{"formula": "rutile NbO₂", "experiment": "NbO2 (I41/a): volume 11.68 Å³/atom (diffraction)", "xc": "AM05", "volume per atom [A^3/atom]": 11.9}
{"formula": "InGaN2", "sg": "Pmn21", "case": "+1% biaxial strain in the (001) plane", "experiment": "In0.5Ga0.5N (alloy, wurtzite, P63mc): band gap 1.75 eV (film, 295 K, optical absorption)", "xc": "PBE0@PBE", "theoretical direct band gap [eV]": 1.906}